{"compound": "TiSiO4", "space_group": "Cmmm, No. 65", "method": "DFT (PBE)", "lattice parameter a [Å]": 6.294, "b-axis length [Å]": 6.360, "c [Å]": 2.802, "D_calc [g/cm³]": 4.143, "average distance from each atom to its closest neighbor [Å]": 1.840, "mean bond length at the Ti site for 6-fold coordination [Å]": 1.956}
{"compound": "Ga3AsSb2", "space_group": "P3m1, No. 156", "system": "Ge_As center, sublattice concentration 1/4", "method": "DFT (PBE)", "lattice parameter a [Å]": 4.285, "c [Å]": 10.54, "average distance from the dopant site to its 4 nearest neighbors [Å]": 2.510, "ΔV/V (per-atom volumes) [%]": -0.128}
{"compound": "GaSe", "system": "As_Se center in a sheet, sublattice concentration 1/18", "method": "r2SCAN meta-GGA", "lattice parameter a [Å]": 3.786, "distance between the outermost atomic planes [Å]": 4.758, "average distance from the dopant site to its 3 nearest neighbors [Å]": 2.404, "per-atom area change ΔA/A0 [%]": 0.872}
{"compound": "vacancy-ordered double perovskite Cs2GeCl6", "space_group": "Fm-3m", "system": "Sn substituting for Ge, 1 in 4", "method": "DFT (PBE)", "lattice parameter a [Å]": 10.62, "average distance from the dopant site to its 6 nearest neighbors [Å]": 2.478, "ΔV/V (per-atom volumes) [%]": 1.135}
{"compound": "SnSiO4", "space_group": "Cmmm, No. 65", "system": "Sb_Sn center, sublattice concentration 1/4", "method": "DFT (PBEsol)", "lattice parameter a [Å]": 6.327, "b-axis length [Å]": 6.469, "c [Å]": 2.969, "average distance from the dopant site to its 6 nearest neighbors [Å]": 2.078, "ΔV/V (per-atom volumes) [%]": 1.767}
{"compound": "Zr3O", "space_group": "P6322, No. 182", "experiment": "Zr3O (P6322): a = 5.617, c = 5.185 Å (powder, doped, neutron diffraction)", "method": "r2SCAN meta-GGA", "lattice parameter a [Å]": 5.652, "c [Å]": 5.197, "D_calc [g/cm³]": 6.692, "average distance from each atom to its closest neighbor [Å]": 2.274, "mean bond length at the O site for 6-fold coordination [Å]": 2.274}
{"compound": "TaNbN2", "space_group": "Cm, No. 8", "system": "Sb_Nb center (site 1 of 2), sublattice concentration 1/6", "method": "DFT (PBE)", "lattice parameter a [Å]": 7.796, "b-axis length [Å]": 2.965, "c [Å]": 7.812, "average distance from the dopant site to its 6 nearest neighbors [Å]": 2.427, "ΔV/V (per-atom volumes) [%]": 2.243}
{"compound": "K2PtC2", "space_group": "P-3m1, No. 164", "experiment": "a = 5.123 Å (298 K, neutron powder diffraction)", "method": "r2SCAN meta-GGA", "lattice parameter a [Å]": 5.137, "c [Å]": 5.198, "D_calc [g/cm³]": 4.156, "average distance from each atom to its closest neighbor [Å]": 2.105, "minimum interatomic distance [Å]": 1.269}
{"compound": "TiAl2", "space_group": "Cmmm, No. 65", "experiment": "a = 3.959, b = 12.094, c = 4.032 Å (diffraction, on the paper's own axes); TiAl2 (I41/amd): density 3.512 g/cm³ (X-ray density)", "method": "DFT (PBEsol)", "lattice parameter a [Å]": 3.902, "b-axis length [Å]": 12.05, "c [Å]": 3.971, "D_calc [g/cm³]": 3.621, "average distance from each atom to its closest neighbor [Å]": 2.711, "minimum interatomic distance [Å]": 2.697}
{"compound": "FePb2TaO6", "space_group": "Fm-3m", "system": "Ca substituting for Fe, 1 in 4", "method": "DFT (PBEsol)", "lattice parameter a [Å]": 8.042, "average distance from the dopant site to its 6 nearest neighbors [Å]": 2.124, "ΔV/V (per-atom volumes) [%]": 2.437}
{"compound": "NaPO2", "space_group": "Imm2, No. 44", "method": "DFT (PBEsol)", "lattice parameter a [Å]": 3.446, "b-axis length [Å]": 5.805, "c [Å]": 6.143, "D_calc [g/cm³]": 2.323, "average distance from each atom to its closest neighbor [Å]": 1.764, "mean bond length at the P site for 2-fold coordination [Å]": 1.525}
{"compound": "WTaO4", "space_group": "P-421m, No. 113", "system": "N_O center (next to 2 Ta and 1 W), sublattice concentration 1/16", "method": "r2SCAN meta-GGA", "lattice parameter a [Å]": 4.918, "c [Å]": 5.690, "average distance from the dopant site to its 3 nearest neighbors [Å]": 2.005, "ΔV/V (per-atom volumes) [%]": 0.130}
{"compound": "VNbO4", "space_group": "I-4m2", "method": "DFT (PBEsol)", "lattice parameter a [Å]": 3.861, "c [Å]": 9.599, "D_calc [g/cm³]": 4.825, "average distance from each atom to its closest neighbor [Å]": 1.969, "mean bond length at the Nb site for 6-fold coordination [Å]": 1.981}
{"compound": "Sb2STe2", "space_group": "P3m1, No. 156", "system": "Se_S center (site 2 of 3), sublattice concentration 1/9", "method": "PBE+D3(BJ)", "lattice parameter a [Å]": 4.152, "c [Å]": 28.85, "average distance from the dopant site to its 3 nearest neighbors [Å]": 2.844, "ΔV/V (per-atom volumes) [%]": 0.560}
{"compound": "Ga3AlAs4", "space_group": "P-4m2, No. 115", "system": "Ge_Ga center (site 1 of 2), 1-in-12 doping, with +1% equibiaxial strain parallel to (001)", "method": "DFT (PBEsol)", "lattice parameter a [Å]": 4.066, "average distance from the dopant site to its 4 nearest neighbors [Å]": 2.509, "ΔV/V (per-atom volumes) [%]": 0.395}
{"compound": "ZrTaSe4", "system": "atomically thin sheet", "method": "DFT (PBE)", "lattice parameter a [Å]": 3.627, "b-axis length [Å]": 6.311, "average distance from each atom to its closest neighbor [Å]": 2.632, "distance between the outermost atomic planes [Å]": 3.279, "mean bond length at the Zr site for 6-fold coordination [Å]": 2.690}
{"compound": "LiBi", "space_group": "P4/mmm", "experiment": "a = 3.368, c = 4.256 Å (tetragonal), density 7.43 g/cm³ (tetragonal, X-ray)", "method": "DFT (PBEsol)", "lattice parameter a [Å]": 3.330, "c [Å]": 4.165, "D_calc [g/cm³]": 7.762, "average distance from each atom to its closest neighbor [Å]": 3.144, "minimum interatomic distance [Å]": 3.144}
{"compound": "Cd3ZnS4", "space_group": "P-43m, No. 215", "method": "DFT (PBEsol)", "lattice parameter a [Å]": 5.705}
{"compound": "AuCdSn2", "space_group": "P-3m1, No. 164", "method": "DFT (PBEsol)", "lattice parameter a [Å]": 4.497, "c [Å]": 5.596, "D_calc [g/cm³]": 9.263, "average distance from each atom to its closest neighbor [Å]": 2.820, "minimum interatomic distance [Å]": 2.798}
{"compound": "Ti2NbCN2", "space_group": "Immm, No. 71", "method": "DFT (PBEsol)", "lattice parameter a [Å]": 3.029, "b-axis length [Å]": 4.295, "c [Å]": 9.138}
{"compound": "HfZrN", "space_group": "Pmn21, No. 31", "method": "DFT (PBE)", "lattice parameter a [Å]": 3.276, "b-axis length [Å]": 5.475, "c [Å]": 5.308, "D_calc [g/cm³]": 9.899, "average distance from each atom to its closest neighbor [Å]": 2.254, "minimum interatomic distance [Å]": 2.241}
{"compound": "Li2PNO6", "space_group": "R32", "system": "Pt substituting for Li, 7.14% Pt", "method": "DFT (PBE)", "lattice parameter a [Å]": 4.968, "c [Å]": 15.73, "average distance from the dopant site to its 6 nearest neighbors [Å]": 2.382, "ΔV/V (per-atom volumes) [%]": 1.717}
{"compound": "Sn2Ge3Si3", "space_group": "Cm, No. 8", "system": "Ga_Sn center (next to 2 Ge and 2 Si), 25% Ga-doped", "method": "DFT (PBEsol)", "lattice parameter a [Å]": 15.17, "b-axis length [Å]": 3.991, "c [Å]": 7.061, "average distance from the dopant site to its 4 nearest neighbors [Å]": 2.447, "ΔV/V (per-atom volumes) [%]": -2.704}
{"compound": "ZrNb3Si2C6", "space_group": "P3m1, No. 156", "system": "N_C center (site 3 of 6), sublattice concentration 1/18", "method": "r2SCAN meta-GGA", "lattice parameter a [Å]": 3.300, "c [Å]": 16.79, "average distance from the dopant site to its 4 nearest neighbors [Å]": 2.004, "ΔV/V (per-atom volumes) [%]": -0.550}